Computed values

According to r2SCAN+rVV10, Rb2AgVSe4 in Fddd has a density of 4.43 g/cm³, an energy above competing phases of 25 meV/atom and a cohesive energy of 3.56 eV/atom.

According to DFT (r2SCAN), the (11-20) surface of In2WO6 in P321 has a surface energy of 1.20 J/m².

At the DFT (r2SCAN) level, the (01-18) surface of Y2AgSiAs in R3m shows a surface energy of 1.19 J/m².

According to DFT (r2SCAN), MgTa2N4 in Cmcm has a volume of 11.1 Å³ per atom.

At the r2SCAN+U level, CaFeO3 in Pnma shows a density of 4.46 g/cm³, an energy above competing phases of -18 meV/atom and a states at Fermi level of 0.06 per eV per atom.

According to r2SCAN+rVV10, Ca3Sc8In3S16 in C2/m has a density of 3.38 g/cm³, an energy above competing phases of 65 meV/atom, a cohesive energy of 5.22 eV/atom and a states at Fermi level of 0.22 per eV per atom.

At the r2SCAN+rVV10 level, RbLi2Sc3O6 in P2/m shows a volume of 12.0 Å³ per atom.

According to DFT (r2SCAN), Rb3Pd9Ge4Si2 in Imma has an elongation of the equilibrium shape of 1.07, a flatness of the equilibrium shape of 1.06, a share of the equilibrium shape on its main form of face of 36 %, a mean surface energy of the equilibrium shape of 0.81 J/m² and a sphericity of the equilibrium shape of 0.94.

According to DFT (r2SCAN), Sr7Ir4O15 in R32 has an energy of formation of -2.07 eV per atom.

At the DFT (r2SCAN) level, Sc2S3 in Fddd shows a volume of 21.4 Å³ per atom.

According to DFT (r2SCAN), ZnGe2S3 in Amm2 has a density of 3.80 g/cm³ and a cohesive energy of 3.45 eV/atom.

At the r2SCAN+rVV10 level, LiMg7Hg7TcSe8S8 in Pm shows a volume of 25.1 Å³ per atom.

At the DFT (r2SCAN) level, KNaCuSi4O10 in P-1 shows a bulk modulus of 49 GPa.

According to DFT (r2SCAN), Ir2Ga in P2/m has a shear modulus of 105 GPa and a Young's modulus of 280 GPa.

According to r2SCAN+rVV10, the (102) surface of PbLaS in P4/nmm has a surface energy of 0.69 J/m².

At the r2SCAN+rVV10 level, BiPt2P7F24 (02-21) in R3m shows a surface energy of 0.13 J/m².

At the DFT (r2SCAN) level, TiFe14Co26Ni4Cu2Ga16Ge (001) in Pm shows a surface energy of 1.32 J/m².

According to r2SCAN+rVV10, Cs2SiF6 in Fm-3m has a volume of 18.7 Å³ per atom. In experiments on it, the volume is 19.52 Å³/atom (diffraction).

According to DFT (r2SCAN), Zr6In4C3H2 in P3m1 has a theoretical band gap of 0.00 eV.

At the r2SCAN+rVV10 level, RbTa7Mo2N10 in P63/mmc shows a bulk modulus of 301 GPa.

At the HSE06+D3 level, Li3YIn2S6 in C2/m shows a net moment of 0.00 μB per atom.

At the hybrid DFT (HSE06) level, Cu4Mg4NiO9 in Imm2 shows a theoretical band gap of 3.26 eV.

At the DFT (r2SCAN) level, the (001) surface of TiNi5Te2 in I4/mmm (no spin) shows a work function of 4.20 eV.

At the DFT (PBEsol) level, Ti3InGaB4 in Pmn21 shows a bulk modulus of 163 GPa.

At the DFT (r2SCAN) level, Sc2CoGa in Fm-3m shows an energy of formation of -0.51 eV per atom.

At the DFT (r2SCAN) level, NdPaO4 in Fd-3m shows an energy of formation of -3.94 eV per atom.

At the DFT (r2SCAN) level, SiC in P63/mmc shows a density of 3.16 g/cm³ and a cohesive energy of 6.29 eV/atom. In experiments on SiC (phase not stated), the density is 3200 kg/m³ (filament) and the cohesive energy is 1230 kJ/mol, or 6.374 eV per atom (enthalpy of atomization).

At the the study of a defect (r2SCAN, against HSE06's band edges, with one trapped carrier's self-interaction removed) level, Li_i in stishovite (SiO2) in P42/mnm shows a defect's formation energy in mid-gap, under the growth that favours it of 3.44 eV and an interstitial's formation energy in mid-gap, from its element of 1.28 eV.

At the r2SCAN+rVV10 level, Mg3Hg4Te3 in P-43n shows a volume of 28.5 Å³ per atom.

At the a search for surface states (r2SCAN+rVV10) level, Mg2ZnTe3 in Imm2 (remark: may differ on a face or cut of like energy) shows a theoretical semilocal surface band gap of 2.50 eV.

According to DFT (r2SCAN), Ga2Al7 in R-3m has a density of 3.70 g/cm³, a cohesive energy of 3.39 eV/atom and a states at Fermi level of 0.369 per eV per atom.

At the r2SCAN+rVV10 level, ZrTi4WO13 in C2/m shows a volume of 11.9 Å³ per atom.